Computed values

Crystal  Space group  System  Method  Bulk modulus [GPa]  measured
cadmium telluride  -  at 4 GPa  GGA-PBEsol  60  CdTe (F-43m) at ambient pressure: bulk modulus = 43.7 GPa
rhombohedral TaNaN2  R-3m  -  GGA-PBEsol  144  -
monoclinic zirconia  P21/c  at 3 GPa  PET-OMAD-S (machine-learned potential)  162  ZrO2 (P21/c): bulk modulus = 159 GPa (powder, 298 K, synchrotron X-ray diffraction under hydrostatic pressure)
half-Heusler magnesium silver antimonide  -  at 1.5 GPa  PET-OMAD-S (machine-learned potential)  69  -
KICl2  R-3m  -  GGA-PBEsol  11  -
tetragonal Al2CuIr  P4/mmm  -  PET-OMAD-S (machine-learned potential)  169  -
beta-brass (ZnCu)  Pm-3m  -  PET-OMAD-S (machine-learned potential)  123  bulk modulus = 116.1 GPa (298 K, adiabatic, from single-crystal elastic constants, ultrasonic)
VTaC2  P-6m2  -  MACE-MPA-0 (machine-learned potential)  207  -